First-principles data

Compound  Space group  Functional  Result  expt.
BiGaTeO6  P-31c  DFT-r2SCAN  magnitude of e²qQ/h at the Ga site 8.84 MHz; highest zero-field quadrupole resonance frequency of the Ga nuclei 4.42 MHz; principal component of the electric field gradient at the tellurium site 2.97 ×10²¹ V/m²; η of the EFG at Te 0.00; principal component of the electric field gradient at the oxygen site 9.91 ×10²¹ V/m²; η of the EFG at O 0.95  -
CsCl3  Pnma  r2SCAN+rVV10  VB1–VB2 splitting 0.00 eV  -
Ca3Co3N5  P-1  DFT-r2SCAN  electronic density of states at the Fermi level N(E_F) 0.20 per eV per atom  -
NbRuPt2  P4/mmm  DFT-r2SCAN  real permittivity ε′ at 633 nm 6.1; imaginary part of the dielectric constant at a wavelength of 633 nm 46  -
Hf2ZrRu5B2  P4/mbm  DFT-r2SCAN  Im ε_inter at ħω = 3 eV 25; Im ε_inter at ħω = 5 eV 15  -
ZnGa15  P-6m2  DFT-r2SCAN  Bader partial charge averaged over Zn sites 0.03 e; Bader partial charge averaged over Ga sites 0.00 e  -
(NH4)3Zr2(SO4)F9·2H2O  C2/m  r2SCAN+rVV10  2p orbital population per N atom (occupied states) 4.2; centre of gravity of the occupied N 2p states with respect to the top of the valence band -6.90 eV; 1s orbital population per H atom (occupied states) 0.4; centre of gravity of the occupied H 1s states with respect to the top of the valence band -7.07 eV; 4d orbital population per Zr atom (occupied states) 1.5; centre of gravity of the occupied Zr 4d states with respect to the top of the valence band -4.62 eV  -
WCrB2  I-4m2  DFT-r2SCAN  volume 9.5 Å³/atom  -
Ca4TlPbN2  Amm2  DFT-r2SCAN  first-neighbor distance r(Ca–N) 2.37 Å; first-neighbor distance r(Tl–Pb) 3.07 Å  -
Ba2AsN2  C2/m  r2SCAN+rVV10  electron effective mass m_n* (density of states) 0.80 m0; effective density of states in the conduction band at room temperature 1.8e+19 cm⁻³; CB1–CB2 separation within the CBM spin channel 0.40 eV; hole eff. mass 1.5 m0; m*_DOS,h 1.7 m0; effective density of states in the valence band at room temperature 5.7e+19 cm⁻³  -
Cu4O3  I41/amd  DFT-r2SCAN  3d orbital population per Cu atom (occupied states) 9.4; centre of gravity of the occupied Cu 3d states with respect to the top of the valence band -2.40 eV; 2p orbital population per O atom (occupied states) 5.2; centre of gravity of the occupied O 2p states with respect to the top of the valence band -5.01 eV  -
SrAu4Al  Cmcm  DFT-r2SCAN  Bader volume averaged over Sr sites 17.2 Å^3; Bader volume averaged over Au sites 24.7 Å^3; Bader volume averaged over Al sites 7.2 Å^3  -
Co3Si  Fm-3m  DFT-r2SCAN  Bader partial charge averaged over Co sites -0.08 e; Bader partial charge averaged over Si sites 0.23 e  -
C14H15N3  Cc  r2SCAN + spin-orbit coupling  r2SCAN gap with SOC 3.62 eV  -
HfZrPt  P4/mmm  DFT-r2SCAN  unscreened Drude plasma frequency ħω_p 4.98 eV; minimum Drude plasma frequency over polarization directions 4.49 eV; lowest plasmon frequency 12.84 eV; −ε′/ε″ (633 nm) 0.01; solar absorptivity of the opaque material 39 %; T_vis of a 10 nm film 19 %  -
C14H10CuN6O4  Cc  r2SCAN+rVV10  second-order elastic constant C11 30.2 GPa; second-order elastic constant C12 18.5 GPa; second-order elastic constant C13 17.3 GPa; second-order elastic constant C22 24.6 GPa; second-order elastic constant C23 16.3 GPa; second-order elastic constant C33 27.3 GPa  -
rock salt LuN  -  GW (G0W0@HSE06)  calculated smallest direct band-gap energy E_g,dir 1.87 eV; quasiparticle renormalization factor Z at the VBM 0.78; quasiparticle renormalization factor Z at the CBM 0.82; calculated band-gap energy (incl. SOC) 1.10 eV; calculated smallest direct gap including spin–orbit coupling (SOC) 1.79 eV  smallest direct gap = 1.55 eV (optical absorption edge), band gap = 1.6 eV (rock-salt)
Li2Fe4O3F8  P-1  r2SCAN+U  first-neighbor distance r(Fe–O) 1.78 Å; first-neighbor distance r(Li–F) 1.84 Å; first-neighbor distance r(Fe–F) 1.86 Å  -
Cd3ZnF8  Pm-3m  r2SCAN shifted to the HSE06 gap  zero-frequency electronic refractive index 1.59; electronic dielectric constant 2.52; real part of the complex refractive index at 589 nm 1.60; Abbe number 66; direct absorption edge (α = 1 μm⁻¹) 6.04 eV; calculated optical absorption onset relative to E_g 0.80 eV  -
KScS2  P63/mmc  DFT-r2SCAN  enthalpy of formation -2.03 eV per atom  -
DyIr3B2  P6/mmm  DFT-r2SCAN  Im ε_inter at ħω = 3 eV 19; Im ε_inter at ħω = 5 eV 10  -
C19H16N2O2  P-1  r2SCAN+rVV10  m_e* 15.00 m0  -
Y3Co2Si3  Cmcm  DFT-r2SCAN  4d orbital population per Y atom (occupied states) 2.2; centroid of the occupied Y 4d PDOS (E_F = 0) -2.39 eV; 3d orbital population per Co atom (occupied states) 7.9; centroid of the occupied Co 3d PDOS (E_F = 0) -1.96 eV; 3p orbital population per Si atom (occupied states) 3.1; centroid of the occupied Si 3p PDOS (E_F = 0) -2.77 eV  -
UCl3·7H2O  P-1  r2SCAN+rVV10  1s orbital population per H atom (occupied states) 0.4; centre of gravity of the occupied H 1s states with respect to the top of the valence band -10.72 eV; 3p orbital population per Cl atom (occupied states) 5.6; centre of gravity of the occupied Cl 3p states with respect to the top of the valence band -4.80 eV  -